r2SCAN meta-GGA run on AlIn₅N₆ in P3m1, No. 156 finished: computed smallest direct gap = 0.398 eV
DFT-LDA run on fluorite-type SiO2 in Fm-3m finished: computed smallest direct gap = 1.838 eV [observed: SiO2 (P42/mnm): optical gap = 8.75 eV (single crystal, 290 K, optical absorption threshold)]
DFT-LDA run on CuInCl4 in C2/m finished: computed smallest direct gap = 0.669 eV
HSE06@PBE run on ZnPbO2 in P4mm, +2% uniaxial strain along [100] finished: computed smallest direct gap = 3.045 eV
PBE0 run on BaAg2S2 in P-3m1 finished: computed smallest direct gap = 2.732 eV
PBEsol+D3(BJ) run on K2CuBiBr6 in Fm-3m finished: computed smallest direct gap = 1.444 eV
DFT (PBE) run on Ba2SnTiO6 in P4/mmm, +1% uniaxial strain along [100], other dimensions held finished: computed smallest direct gap = 1.473 eV
HSE06@PBE run on Cd₄SbB₃O₁₀ in Cm, No. 8, under biaxial strain of -3% in the (010) plane finished: computed smallest direct gap = 4.056 eV
DFT (PBEsol) run on Ge₃Si₃N₈ in P6̄, No. 174 finished: computed smallest direct gap = 2.962 eV
HSE06 hybrid DFT run on Sb2Se2Te in R-3m, -1% biaxial strain in the (0001) plane finished: computed smallest direct gap = 0.416 eV
HSE06@PBE run on Ge₂SbSe₂I₃ in Cmcm, No. 63 finished: computed smallest direct gap = 1.512 eV
vdW-DF-C09 run on magnesium orthosilicate in Fd3̄m, No. 227 finished: computed smallest direct gap = 4.761 eV [observed: Mg2SiO4 (forsterite, Pnma): band gap = 8.7 eV (300 K, normal-incidence specular reflectance)]
LDA (VWN) run on InScGa₂N₄ in R3m, No. 160 finished: computed smallest direct gap = 1.581 eV
HSE03 run on MoWSe₄, two-dimensional crystal finished: computed smallest direct gap = 1.758 eV
PBE0 run on CsGeI₂Br in Pmmm, No. 47, uniaxial strain ∥ [100]: +2%, transverse dimensions constant finished: computed smallest direct gap = 3.243 eV
DFT (PBEsol) run on calcium tin oxide in Pm3̄m, No. 221, in the unit cell of SrSnO₃ finished: computed smallest direct gap = 2.270 eV